Computed values

crystal, symmetry, case, method, remark, result, lab value
Ge7Sn, P3m1, -, PBE, -, volume 25.5 Å³/atom, -
MgZnAsCl, "P3m1, No. 156", -, r2SCAN, doubtful: the cell's symmetry or starting geometry may have kept it from a lower structure, volume 25.9 Å³/atom, -
Cs2PbSnI6, "Pmc21, No. 26", +1.5% biaxial strain in the (001) plane, LDA, -, mean electron mass 0.48 m_e, -
ZrS2, "Pca21, No. 29", +1.5% uniaxial strain along [100], RPBE, -, mean electron mass 0.80 m_e, -
B2 RuSi, -, on the lattice of RuAl, BLYP, -, bulk modulus 161 GPa, -
Al2SbBr, "Cm, No. 8", -, PBE+D3(BJ), -, mean distance from the Al site to its first shell of neighbours 2.649 Å, -
olivine-type LiCoPO4, -, "+3% uniaxial strain along [010], other dimensions held", PBE, -, net moment 0.43 μB/atom, "unstrained LiCoPO4 (olivine, orthorhombic, Pnma): saturation moment per atom = 0.5143 μB (along b, pulsed-field magnetization)"
Na3H6TaO7, "R3, No. 146", "+2.4% biaxial strain in the (0001) plane, other dimensions held", PBEsol, doubtful, hole mass (harmonic mean over directions) 5.308 m_e, -
Ta2V3C5, "P-6m2, No. 187", on the lattice of Ta2Nb3C5, PBEsol, -, density of states within about 0.2 eV of the Fermi level 0.780 states/eV per atom; spin polarisation near the Fermi level 1.14 %; largest spin moment on one atom 0.625 μB, -
SnTiO2Se, "Pmm2, No. 25", at 5 GPa, PBEsol, -, volume 15.3 Å³/atom, -
HfSnO4, "Cmmm, No. 65", "+1.6% biaxial strain in the (100) plane, other dimensions held", GW (G0W0@PBE), -, calculated band gap 3.38 eV, -
AlWMo2, "P2/m, No. 10", +1.6% biaxial strain in the (100) plane, r2SCAN, -, lattice constant a 2.688 Å; lattice constant b 4.468 Å; lattice constant c 5.398 Å; density 10.55 g/cm³; mean distance to the nearest neighbour 2.666 Å; shortest distance from W to its first shell of neighbours 2.688 Å, -
NbTi3O8, "C222, No. 21", -, SevenNet-0 (machine-learned potential), -, volume 12.2 Å³/atom, -
M'-YTaO4, -, +1% biaxial strain in the (100) plane, HSE06@PBE, -, calculated band gap 5.95 eV, "YTaO4 (P2/c): optical gap = 5.1 eV (at an unstated temperature, from absorption and luminescence, on a powder)"
In2AlNSb2, "Cm, No. 8", -, PBEsol, -, mean distance from the N site to its 4 nearest neighbours 2.164 Å, -
Mg2Sc2AlGaO8, "Pm, No. 6", -0.8% uniaxial strain along [100], LDA, doubtful, hole mass (harmonic mean over directions) 2.012 m_e, -
monoclinic WP2, -, -, PBEsol, -, density 9.408 g/cm³; mean distance to the nearest neighbour 2.381 Å; lattice constant a 8.465 Å; lattice constant b 3.151 Å; lattice constant c 7.455 Å; β of the conventional cell 119.2 °, "density = 9.3 g/cm³ (α), a = 8.49, b = 3.162, c = 7.456 Å (alpha, monoclinic OsGe2-type, single crystal, single-crystal X-ray diffraction, on the paper's own axes)"
In4Ga2P3As3, "Cm, No. 8", -1.5% biaxial strain in the (001) plane, PBE, -, "energy relative to the unstrained cell 4.391 meV/atom; mean in-plane stress, positive in tension -1.826 GPa", -
LiSbWO6, "Imma, No. 74", -, r2SCAN, -, lattice constant a 7.136 Å; lattice constant b 7.303 Å; lattice constant c 10.22 Å; density 5.095 g/cm³; mean distance to the nearest neighbour 1.982 Å, -
w-BN, "P63mc, No. 186", "+3% biaxial strain in the (0001) plane, other dimensions held", LDA, -, lowest optical phonon at the zone centre (negative if imaginary) 471.3 cm⁻¹; mean electronic relative permittivity 4.625, "unstrained BN (cubic): electronic permittivity = 4.5 (polycrystal, 298 K, hot-pressed compact of crystallites, infrared reflectivity oscillator analysis)"
full-Heusler Co2FeAl, -, +1.5% uniaxial strain along [001], PBE, -, density 7.129 g/cm³; mean distance to the nearest neighbour 2.476 Å; shortest distance from Co to its first shell of neighbours 2.476 Å; longest distance from Co to its first shell of neighbours 2.476 Å; mean transverse strain -0.542 %, -
Co2PtCu4, "R3m, No. 160", -, EAM (force field), -, elastic constant C44 41.61 GPa, -
InGaBN3, "Cm, No. 8", -, PBEsol, -, volume 10.4 Å³/atom, -
MoSTe, "P-3m1, No. 164", -, PBE+D3(BJ), -, volume 20.6 Å³/atom, -